crystal	symmetry	system	theory	remark	result	observed
selenium monosulfide	P1	P1 chemical order, 33% hetero-pairs	r²SCAN+D3(BJ)	doubtful: it includes the strain energy of another functional's geometry	E − E(C2 order, 100% unlike pairs) -17.25 meV atom⁻¹	-
Ag2CuAl2	Immm	-1% biaxial strain in the (001) plane	PET-MAD-S 1.6 (machine-learned potential)	-	volume per atom 15.3 Å³/atom	-
Pt2Si	Fm-3m	-	SevenNet-l3i5 (machine-learned potential)	-	volume per atom 15.8 Å³/atom	Pt2Si (I4/mmm): volume 15.49 Å³/atom (diffraction)
K<sub>2</sub>Na<sub>3</sub>F<sub>5</sub>	I4/mmm	-	PET-MAD-S 1.6 (machine-learned potential)	without LO-TO splitting	maximum zone-center phonon frequency (no LO-TO splitting) 368 cm⁻¹	-